Computed values

Experiment gives Sr2SnO4 (Cmce) an optical gap of 4.6 eV (roughly, at an unstated temperature, by optical absorption).
Q: What does mBJ give for strontium orthostannate [No. 64]?
A: The theoretical largest eigenvalue gap in the neighborhood of the Fermi level is 4.694 eV and the theoretical energy of the lowest unoccupied state relative to the highest occupied state is 4.694 eV.

Q: What does DD-r2SCANH give for Al-site In (site 4 of 5) in Al5GaP3Sb3 [No. 6] (1 out of 20)?
A: The theoretical largest eigenvalue gap in the neighborhood of the Fermi level is 1.241 eV and the theoretical energy of the lowest unoccupied state relative to the highest occupied state is 1.241 eV.

Experiment gives undoped Ag2SeO3 (P21/c) a band gap of 3.72 eV (powder, diffuse reflectance).
Q: What does HSE06 give for Se-site Ga in silver selenite [No. 14] (1 out of 8)?
A: The theoretical largest eigenvalue gap in the neighborhood of the Fermi level is 1.533 eV, the theoretical energy of the lowest unoccupied state relative to the highest occupied state is 1.359 eV, the net magnetic moment of the simulation cell (spin only) is 1 μB and the maximum atom-resolved spin moment is 0.379 μB.

Task: estimate the HSE06 result for Be2ZnSe3 [Cc].
Answer: theoretical largest eigenvalue gap in the neighborhood of the Fermi level 3.562 eV and theoretical energy of the lowest unoccupied state relative to the highest occupied state 3.562 eV

Task: estimate the HSE06 result for As-site Te in Ga3P2As [No. 12] (1 out of 6).
Answer: theoretical largest eigenvalue gap in the neighborhood of the Fermi level 0.936 eV and theoretical energy of the lowest unoccupied state relative to the highest occupied state 0.000 eV

Q: What does DD-RSH-CAM give for a neutral Ag self-interstitial in Ag2NaSbBr6 [No. 146] (supercell of 30 atoms)?
A: The theoretical largest eigenvalue gap in the neighborhood of the Fermi level is 1.704 eV, the theoretical energy of the lowest unoccupied state relative to the highest occupied state is 1.306 eV, the net magnetic moment of the simulation cell (spin only) is 1 μB and the maximum atom-resolved spin moment is 0.282 μB.

Task: estimate the HSE06 result for K17CaSe18 [Cm].
Answer: theoretical largest eigenvalue gap in the neighborhood of the Fermi level 0.905 eV and theoretical energy of the lowest unoccupied state relative to the highest occupied state 0.000 eV

Q: What does PBEsol+U give for the neutral Li interstitial in ordered PbZr0.5Ti0.5O3 [No. 99] (supercell of 30 atoms)?
A: The theoretical largest eigenvalue gap in the neighborhood of the Fermi level is 2.224 eV and the theoretical energy of the lowest unoccupied state relative to the highest occupied state is 0.000 eV.

Task: estimate the HSE06 result for Te substituting for S (3-fold site) in Cs2PbZn2S4 [C2/m] (1 in 12).
Answer: theoretical largest eigenvalue gap in the neighborhood of the Fermi level 2.292 eV and theoretical energy of the lowest unoccupied state relative to the highest occupied state 2.292 eV

Q: What does HSE06 give for neutral Rb on the Cs site in ordered Cs0.5Rb0.5YSe2 [No. 187] (supercell of 32 atoms)?
A: The theoretical largest eigenvalue gap in the neighborhood of the Fermi level is 2.782 eV and the theoretical energy of the lowest unoccupied state relative to the highest occupied state is 2.782 eV.

Experiment gives undoped WK3O3F3 (monoclinic, Cm) a band gap of 4.3 eV (298 K, minimum energy of interband transitions).
Q: What does HSE06 give for O-site N in WK3O3F3 [No. 146] (1 out of 9)?
A: The theoretical largest eigenvalue gap in the neighborhood of the Fermi level is 2.753 eV, the theoretical energy of the lowest unoccupied state relative to the highest occupied state is 2.126 eV, the net magnetic moment of the simulation cell (spin only) is 1 μB and the maximum atom-resolved spin moment is 0.621 μB.

Task: estimate the DD-r2SCANH result for ordered In0.5Al0.5P0.5As0.5 [No. 115].
Answer: theoretical largest eigenvalue gap in the neighborhood of the Fermi level 2.192 eV and theoretical energy of the lowest unoccupied state relative to the highest occupied state 2.192 eV

Task: estimate the LDA result for a neutral He interstitial in VBr2 [P-3m1] (27-atom cell) (remark: not the ground state).
Answer: theoretical largest eigenvalue gap in the neighborhood of the Fermi level 0.668 eV and theoretical energy of the lowest unoccupied state relative to the highest occupied state 0.668 eV

Experimentally, undoped GaN (2H, P63mc) has a band gap of 3.39 eV (300 K).
Task: estimate the HSE06 result for Ga-site Zr in B1 gallium(III) nitride (1 out of 27).
Answer: theoretical largest eigenvalue gap in the neighborhood of the Fermi level 1.977 eV and theoretical energy of the lowest unoccupied state relative to the highest occupied state 0.000 eV

Q: What does HSE06 give for O-site N (site 2 of 2) in CuAsO4 [No. 15] (with 6.25% nitrogen)?
A: The theoretical largest eigenvalue gap in the neighborhood of the Fermi level is 2.375 eV, the theoretical energy of the lowest unoccupied state relative to the highest occupied state is 2.375 eV, the net magnetic moment of the simulation cell (spin only) is 1 μB and the maximum atom-resolved spin moment is 0.830 μB.

In the lab, undoped CdSnO3 (ilmenite, R-3) shows a band gap of 3.07 eV.
Task: estimate the RS-DDH+SOC result for Cd-site Ca in ilmenite-type cadmium metastannate (1 out of 8).
Answer: theoretical largest eigenvalue gap in the neighborhood of the Fermi level 3.532 eV and theoretical energy of the lowest unoccupied state relative to the highest occupied state 3.532 eV

Q: What does HSE06 give for S-site As (next to 2 Hg and 2 Zn) in ordered Cd0.4Hg0.4Zn0.2S [No. 119] (with 10% arsenic)?
A: The theoretical largest eigenvalue gap in the neighborhood of the Fermi level is 0.974 eV and the theoretical energy of the lowest unoccupied state relative to the highest occupied state is 0.000 eV.

Task: estimate the r2SCAN+D3(BJ) result for NaHf2VF11 [C2/m].
Answer: theoretical largest eigenvalue gap in the neighborhood of the Fermi level 5.448 eV and theoretical energy of the lowest unoccupied state relative to the highest occupied state 2.271 eV

Task: estimate the HSE06 result for Li3H3N2 [No. 6].
Answer: theoretical largest eigenvalue gap in the neighborhood of the Fermi level 3.333 eV and theoretical energy of the lowest unoccupied state relative to the highest occupied state 3.333 eV

Experimentally, undoped InSe (P-6m2) has a band gap of 1.31 eV (4 K, near-band-edge photoluminescence peak).
Q: What does HSE06 give for Se-site Pt (site 1 of 2) in ε-indium monoselenide [No. 187] (1 out of 16)?
A: The theoretical largest eigenvalue gap in the neighborhood of the Fermi level is 1.296 eV and the theoretical energy of the lowest unoccupied state relative to the highest occupied state is 1.296 eV.

Task: estimate the optPBE-vdW result for a neutral Se vacancy (site 3 of 6) in MgCd3Zn2Se6 [P3m1] (48-atom cell).
Answer: theoretical largest eigenvalue gap in the neighborhood of the Fermi level 1.074 eV and theoretical energy of the lowest unoccupied state relative to the highest occupied state 1.074 eV

When undoped BaZrO3 (perovskite, Pm-3m) is measured, the band gap is 5.0 eV (powder, optical spectroscopy).
Q: What does HSE06 give for Zr-site Zn in cubic BZO (1 out of 8) (remark: doubtful: the moment doesn't fit the electron count, so bands are partly filled on this k-mesh)?
A: The theoretical largest eigenvalue gap in the neighborhood of the Fermi level is 4.247 eV, the theoretical energy of the lowest unoccupied state relative to the highest occupied state is 0.000 eV, the net magnetic moment of the simulation cell (spin only) is 0.750 μB and the maximum atom-resolved spin moment is 0.068 μB.

Q: What does N12 give for neutral Si on the Ge site (next to 1 Ge, 2 Si and 1 Sn) in ordered Sn0.0625Ge0.125Si0.8125 [No. 8] (supercell of 32 atoms)?
A: The theoretical largest eigenvalue gap in the neighborhood of the Fermi level is 0.296 eV and the theoretical energy of the lowest unoccupied state relative to the highest occupied state is 0.296 eV.

Measurements on V2O5 (Pmmn) find a band gap of 2.23 eV.
Q: What does HSE06 give for α-vanadium(V) oxide?
A: The theoretical largest eigenvalue gap in the neighborhood of the Fermi level is 3.422 eV and the theoretical energy of the lowest unoccupied state relative to the highest occupied state is 3.422 eV.